GdB₃O₆ (space group #188)
functional: r2SCAN
atomic volume: 16.3 Å^3/atom
observed: GdB3O6 (C2/c): volume = 9.81 Å³/atom (diffraction)

Bi2GeS4 (space group R-3m)
functional: HSE06+D3
atomic volume: 23.1 Å^3/atom

LaNiPO (space group #129)
functional: r2SCAN
atomic volume: 16.6 Å^3/atom
observed: volume = 16.58 Å³/atom (296 K, diffraction)

Ti4CO3 (space group Pm-3m)
functional: r2SCAN
atomic volume: 9.8 Å^3/atom